BiCdSe2I (C2/m): calculated and measured properties

Volume: calculated: optB86b-vdW 29.19 Å³/atom; r2SCAN+rVV10 29.12 Å³/atom; vdW-DF3-opt2 29.14 Å³/atom | measured: 29.18 Å³/atom (293 K, diffraction)